Within PBE+D3, sigma-Ta2Al [P4_2/mnm] is found to have a lattice constant a of 9.842 Å and a lattice constant c of 5.164 Å. When Ta2Al (P42/mnm) is measured, a = 9.828, c = 5.232 Å (Nb2Al type). Within MS2, AlB2-type vanadium diboride [P6/mmm] is found to have a lattice constant a of 2.973 Å and a lattice constant c of 3.029 Å. When VB2 (P6/mmm) is measured, a = 2.998, c = 3.057 Å (AlB2 type). MnSO4 [Cmcm] was studied in revTPSS, where its calculated band gap equals 2.76 eV. Within PBEsol, Reuss's bound, as under hydrostatic pressure, ferric oxychloride [Pmmn] is found to have a bulk modulus of 7 GPa. Experiment gives FeOCl (Pmmn) a bulk modulus of 45 GPa (FeOCl type, 6 K, XRD equation of state).